Simulation summary

Q: What does DFT-PBE give for SnSi3CGe3 (Cm) (-2.25% biaxial strain in the (001) plane)?
A: The lattice parameter along the a axis is 7.573 Å, the b-axis lattice constant is 7.507 Å, the lattice constant c is 6.578 Å, the ρ is 4.638 g/cm3, the mean nearest-neighbour distance is 2.144 Å and the d$_{min}$(Ge–first shell) is 2.374 Å.

Task: estimate the DFT (r2SCAN) result for Li$_{2}$PtGa (F$\bar{4}$3m) (biaxially strained by +3% in the (110) plane, cell otherwise fixed).
Answer: DOS near E$_{F}$ (about ±0.2 eV) 0.337 states/eV per atom and Fermi velocity averaged over the Fermi surface 8.713 10⁵ m/s

Task: estimate the HSE06@PBE result for InGaAlN$_{3}$ (Cm).
Answer: calculated band gap E$_{g}$ 2.25 eV

Q: What does PW91 give for a two-dimensional crystal of MoW$_{3}$S$_{2}$Se$_{6}$ (-1.5% in-plane biaxial strain)?
A: The calculated band gap E$_{g}$ is 1.58 eV.

Q: What does PET-OMat-S (machine-learned potential) give for GaAlAs2 (C2)?
A: The energy per atom referenced to the C222 atomic arrangement is -0.335 meV per atom.

Q: What does DFT-PBE give for W$_{2}$B (I4/mcm) ((001) biaxial strain, ε = -1%)?
A: The lattice parameter along the a axis is 5.526 Å, the lattice constant c is 4.832 Å, the ρ is 17.04 g/cm3, the mean nearest-neighbour distance is 2.380 Å, the d$_{min}$(B–first shell) is 2.380 Å and the maximum first-shell bond length around boron is 2.416 Å.
In the lab, unstrained W2B (I4/mcm) shows a = 5.564, c = 4.74 Å (tabulated value quoted from Samsonov et al.). In the lab, unstrained W2B (tetragonal, I4/mcm) shows a density of 17.09 g/cm³ (theoretical (X-ray) density).

Q: What does DFT (r2SCAN) give for Na$_{2}$TaNbO$_{6}$ (Fm$\bar{3}$m) (+2% [110] uniaxial strain, lateral dimensions fixed)?
A: The strain energy is 4.890 meV per atom and the uniaxial normal stress (compression negative) is 6.663 GPa.

Task: estimate the DFT-PBEsol result for GeSi$_{2}$N$_{4}$ (R3m) (under 16 GPa).
Answer: V/N 8.5 A^3/atom

Q: What does MACE-MPA-0 (machine-learned potential) give for TaMoS4 (P-3m1) (remark: doubtful: it includes the strain energy of another functional's geometry)?
A: The formation enthalpy is -0.94 eV per atom.

Task: estimate the DFT-PBEsol result for a sheet of LuNbS6 (-1.5% uniaxial strain in its plane, at right angles to a shortest lattice vector).
Answer: vacuum work function 5.88 eV

Q: What does DFT-PBE give for B2 CoHf (Pm$\bar{3}$m) (remark: not the ground state)?
A: The V/N is 15.7 A^3/atom.
Experiment gives it a volume of 15.84 Å³/atom (diffraction).

Q: What does DFT-PBEsol give for ordered Sn$_{0.5}$Si$_{0.5}$O$_{2}$ (Cmmm)?
A: The calculated smallest direct gap is 1.785 eV.